PbGe(110) surface (F-43m, No. 216), 11.4 Å thick film by WC -> vacuum work function 4.3 eV
Ti<sub>3</sub>CN<sub>2</sub>(10-10) surface (P-3m1, No. 164), 5.2 Å thick film by PBEsol (remark: doubtful: it includes the strain energy of another functional's geometry) -> surface energy per unit area 3.5 J/m²
La4InSnGe4 (P4/m), neutral Ge vacancy, 30-atom cell, from the pure elements by PBE+D3(BJ) (remark: doubtful: it includes the strain energy of another functional's geometry) -> E<sub>form</sub> 1.7 eV
Ta2MoSi6 (C222), (001) surface, 6.5 Å film by r2SCAN+rVV10 -> density of states within about 0.2 eV of the Fermi energy 0.775 states/eV per atom
BiSb<sub>3</sub>Se<sub>3</sub>Te<sub>3</sub> (Cm, No. 8), two-dimensional crystal, 2L by PBE+D3(BJ) -> directional harmonic mean hole mass ⟨1/m<sub>h</sub>*⟩⁻¹ 0.311 m0
Hg<sub>3</sub>Zn<sub>3</sub>S<sub>4</sub>Se<sub>2</sub> (P3m1, No. 156), substitutional Br on the Se site (Br<sub>Se</sub>) (next to 4 Hg), 1/6 substitution by PBEsol -> substitution energy 0.0 eV
MnPdTe<sub>2</sub>(11-20) surface (P-3m1, No. 164), 8.3 Å thick film by PBEsol -> net spin moment 0.9 Bohr magnetons per atom
CsYO<sub>2</sub> (P6<sub>3</sub>/mmc, No. 194), neutral O vacancy (V<sub>O</sub>), 32-atom supercell, elemental reference states by PBEsol -> E<sub>form</sub> 6.6 eV
GeSiN<sub>2</sub>O(010) surface (Cc, No. 9), 5.6 Å thick film by HSE06@PBE -> E<sub>vac</sub> − E<sub>VBM</sub> 7.2 eV
ordered CuTe<sub>0.5</sub>Se<sub>0.5</sub> (P-6m2, No. 187) by SevenNet-0 (machine-learned potential) -> ΔH<sub>f</sub> 0.0 eV/atom
Pd2BiSb (P-6m2), (11-20) surface, 8.4 Å film by r2SCAN+rVV10 (remark: doubtful: it includes the strain energy of another functional's geometry) -> surface energy per unit area 1.0 J/m²
TiNbO<sub>4</sub> (I-4m2, No. 119) by r2SCAN+rVV10 -> density of states within about 0.2 eV of the Fermi energy 0.433 states/eV per atom, spin polarization around the Fermi energy 73.38 %, largest single-site spin moment (m<sub>max</sub>) 0.367 μB
LaCu<sub>2</sub>Si<sub>2</sub>(100) surface (I4/mmm, No. 139), 4.2 Å thick film by PBEsol (remark: doubtful: it includes the strain energy of another functional's geometry) -> surface energy per unit area 1.7 J/m²
D019 YAl3 (P63/mmc), neutral Y vacancy, 24-atom cell by r2SCAN -> mean outward displacement of first-shell atoms from the defect site -0.151 angstrom, maximum atomic displacement in the host lattice 0.258 angstrom
LaSe, (110) slab, ~8 Å thick by PBEsol -> unit-cell parameter a 4.257 angstrom, lattice parameter b 6.020 angstrom, ⟨d<sub>NN</sub>⟩ 2.948 angstrom, thickness between the outermost atoms 6.539 angstrom
magnesite (MgCO<sub>3</sub>), neutral Li in an interstitial position (Li<sub>i</sub>), 40-atom supercell, elemental reference states by PET-OMat-S (machine-learned potential) -> E<sub>form</sub> 0.5 eV
Al<sub>2</sub>GeSiO<sub>7</sub> (Cm, No. 8) by PBEsol -> unit-cell parameter a 6.355 angstrom, lattice parameter b 7.843 angstrom, lattice constant c 4.927 angstrom, mass density 3.827 g/cm3, ⟨d<sub>NN</sub>⟩ 1.706 angstrom, lattice parameter β (conventional cell) 109.5 °
CuSnO<sub>2</sub>(100) surface (P4/nmm, No. 129), 5.7 Å thick film by PBEsol -> surface energy per unit area 0.5 J/m²
ordered Ge<sub>0.5</sub>Si<sub>0.5</sub>O<sub>2</sub> (P-42<sub>1</sub>m, No. 113) by LDA -> average volume per atom 8 Å³/atom
Ti2N2ClBr (R3m), sheet, 2L by LDA (remark: doubtful) -> E<sub>vac</sub> − E<sub>VBM</sub> 5.4 eV
Pt<sub>5</sub>ZnP (P4/mmm, No. 123), neutral Pt self-interstitial (Pt<sub>i</sub>), 28-atom supercell, elemental reference states by PBE -> E<sub>form</sub> 3.5 eV
CoAuIn<sub>2</sub>Al<sub>2</sub> (R-3m, No. 166) by PBE -> bulk modulus K 73 GPa
WMo<sub>2</sub>S<sub>3</sub>Se<sub>3</sub> (Cm, No. 8) by HSE06@PBE -> theoretical direct gap E<sub>g</sub>,dir 1.943 eV
Nb3MoS8 (Cm) by rev-vdW-DF2 -> density of states within about 0.4 eV of the Fermi energy 0.538 states/eV per atom
ordered Ga<sub>0.8</sub>Al<sub>0.2</sub>P (I-4m2, No. 119) by MACE-MPA-0+D3(BJ) (machine-learned potential) -> c<sub>44</sub> 53.22 GPa
beta-Si<sub>3</sub>N<sub>4</sub>(0001) surface, 4.4 Å thick film by HSE06@PBE -> theoretical electronic band gap 2.6 eV; vs experiment: bulk Si3N4 (amorphous): band gap 5.0 eV (approximate value)
AlGa<sub>2</sub>P<sub>2</sub>As (Imm2, No. 44) by GFN1-xTB (tight binding) -> bulk modulus K 62 GPa
α-PbF<sub>2</sub>(001) surface (Pnma, No. 62), 7.6 Å thick film by HSE06@PBE -> theoretical direct gap E<sub>g</sub>,dir 5.844 eV; vs experiment: bulk PbF2 (cubic, Fm-3m): band gap 5.0 eV
AgCuAl<sub>2</sub>(010) surface (Cm, No. 8), 8.9 Å thick film by PBE (remark: doubtful) -> density of states within about 0.2 eV of the Fermi energy 0.303 states/eV per atom
HfS<sub>3</sub> (P2<sub>1</sub>/m, No. 11), two-dimensional crystal, 1L nanosheet by r2SCAN -> theoretical direct gap E<sub>g</sub>,dir 1.522 eV; vs experiment: HfS3 (monoclinic ZrSe3-type, P21/m): smallest direct gap 2.3 eV (nanostructure, UV-vis-NIR absorption)
AlB2-type VB<sub>2</sub>, neutral B vacancy (Vac<sub>B</sub>), in the boron-rich limit, using a cell of 24 atoms by PBE -> E<sub>form</sub> 0.9 eV
PbCdTe<sub>2</sub> (R3m, No. 160) by PBE+D3(BJ) -> average volume per atom 37 Å³/atom